First-principles data

Q: What does PBEsol+DMFT give for Ba2PtNiS6 (Fm-3m) (at 2 GPa)?
A: The largest lasting moment of a d shell in the paramagnet is 0.107 μB, the largest instantaneous moment of a d shell is 1.054 μB and the mass enhancement of the quasiparticles is 1.039.

Task: estimate the HSE result for Rb2Cu2STe (Amm2) (+3% uniaxial strain along [010]).
Answer: volume 36.1 Å³/atom

Q: What does v2-sregTM give for Cs2NaMnH6 (P-3m1) (-3% biaxial strain in the (0001) plane)?
A: The computed band gap is 0.56 eV.

Task: estimate the GGA-PBEsol result for KHgS (C2/m) (remark: without LO-TO splitting).
Answer: highest zone-center phonon frequency 218 cm-1

Q: What does PBEsol+U give for wolframite-type NiMoO4 (P2/c) (+0.8% uniaxial strain along [010])?
A: The net magnetic moment is 0.33 μB/atom.

Task: estimate the mBJ result for NaBiTi2O6 (P4mm).
Answer: hole mass (harmonic mean over directions) 0.644 m_e

Q: What does r²SCAN give for Ta4Mo3 (C2/m) (-0.5% biaxial strain in the (001) plane)?
A: The lattice constant a is 10.29 Å, the lattice constant b is 3.209 Å, the lattice constant c is 7.203 Å, the density is 14.26 g/cm³, the mean distance to the nearest neighbour is 2.745 Å and the shortest distance from Mo to its first shell of neighbours is 2.719 Å.

Task: estimate the HSE result for Fe5Co2Ni5 (C2/m) (remark: doubtful: it includes the strain energy of another functional's geometry).
Answer: formation energy -0.12 eV/atom

Task: estimate the r²SCAN result for Li4HF3 (Pm-3m) (+1.5% uniaxial strain along [111], other dimensions held).
Answer: energy relative to the unstrained cell 0.536 meV/atom and uniaxial stress, positive in tension 2.290 GPa

Q: What does r²SCAN give for HfTaW2C4 (C2/m) (+1.6% biaxial strain in the (001) plane)?
A: The lattice constant a is 10.57 Å, the lattice constant b is 3.189 Å, the lattice constant c is 5.442 Å, the density is 14.23 g/cm³, the mean distance to the nearest neighbour is 2.193 Å and the shortest distance from W to its first shell of neighbours is 2.149 Å.

Q: What does GAM give for AuCu2GaS4 (Ama2)?
A: The density of states within about 0.4 eV of the Fermi level is 0.601 states/eV per atom.

Q: What does GGA-PBEsol give for full-Heusler Co2MnGa (+1.2% biaxial strain in the (001) plane)?
A: The net magnetic moment is 1.02 μB/atom.
Experimentally, unstrained Co2MnGa (L2_1 full Heusler, Fm-3m) has a saturation moment per atom of 0.975 μB (single crystal, 50 K, vibrating sample magnetometry).

Task: estimate the DD-r2SCANH result for C3H20Cl2N2O5Pt (P-1) (at 1 GPa).
Answer: computed band gap 5.64 eV

Q: What does r²SCAN give for InGaAs2 (P3m1) (+2.4% biaxial strain in the (10-10) plane)?
A: The energy relative to the unstrained cell is 10.90 meV/atom and the mean in-plane stress, positive in tension is 2.823 GPa.

Q: What does rev-vdW-DF2 give for rock-salt SnSe?
A: The density is 6.000 g/cm³, the mean distance to the nearest neighbour is 3.013 Å, the lattice constant a is 6.026 Å and the shortest distance from Sn to another atom is 3.013 Å.
In the lab, it shows a = 6.02 Å (halite, 298 K). In the lab, SnSe (Pnma) shows a density of 6.13 g/cm³.

Q: What does HSE06+D3(BJ) give for C16H8Br8GaS4Se8 (C2/c) (+0.5% uniaxial strain along [001])?
A: The computed band gap is 0.00 eV.

Task: estimate the PBEsol+D3 result for Cs3SbO4 (Imm2).
Answer: computed band gap 2.77 eV

Q: What does GGA-PBEsol give for Mn5Ir4 (I4/mmm) (at 6 GPa) (remark: not the ground state; doubtful: the run may have ended in a false, metastable or unconverged electronic or spin state)?
A: The volume is 12.0 Å³/atom.

Q: What does r²SCAN give for Co2NiIr2Al5 (P-1) (P-1 order)?
A: The density is 9.365 g/cm³, the mean distance to the nearest neighbour is 2.481 Å, the lattice constant a is 6.471 Å, the lattice constant b is 6.523 Å and the lattice constant c is 6.539 Å.

Task: estimate the SCAN result for LaScAg2Cd2P4 (P3m1).
Answer: computed smallest direct gap 1.048 eV

Q: What does r2SCAN+D3(BJ) give for PdNO2F6 (Cmmm)?
A: The net magnetic moment is 0.10 μB/atom.

Q: What does HSE give for NbPt5Pd2 (I4/mmm) (remark: doubtful: it includes the strain energy of another functional's geometry)?
A: The formation energy is -0.49 eV/atom.

Task: estimate the r2SCAN+rVV10 result for TiPt2S3Se3 (Cm).
Answer: computed band gap 0.00 eV

Task: estimate the HSE06+D3(BJ) result for C2H3AgClN (P21/m) (remark: doubtful: it includes the strain energy of another functional's geometry).
Answer: formation energy -0.06 eV/atom

Q: What does PBE0 give for C3H5N9 (P-1) (at 3 GPa)?
A: The computed band gap is 5.13 eV.

Task: estimate the GGA-PBEsol result for PdNi2BiIn6 (Pm).
Answer: formation energy -0.12 eV/atom

Task: estimate the vdW-DF2 result for Sc4IrCoFe2 (R-3m) (remark: doubtful: it includes the strain energy of another functional's geometry).
Answer: formation energy -0.45 eV/atom

Q: What does GGA-PBEsol give for RuGe (C2/m)?
A: The volume is 15.0 Å³/atom.

Q: What does r2SCAN+D3(BJ) give for InAlPAs (P3m1) (+3% uniaxial strain along [1-100]) (remark: doubtful)?
A: The mean electron effective mass is 0.18 m_e.

Task: estimate the HSE12 result for VZnCd2Pb3 (C2/m) (on the lattice of VZnCd2Ga3).
Answer: density of states within about 0.2 eV of the Fermi level 0.331 states/eV per atom, spin polarisation near the Fermi level 27.76 % and largest spin moment on one atom 2.394 μB

Task: estimate the GGA-PBEsol result for Pb2SiGe2 (Cm) (-2% uniaxial strain along [100]).
Answer: computed band gap 0.00 eV

Task: estimate the EAM (force field) result for Ti3Mo4 (I4/mmm) (-0.8% biaxial strain in the (001) plane).
Answer: volume 16.2 Å³/atom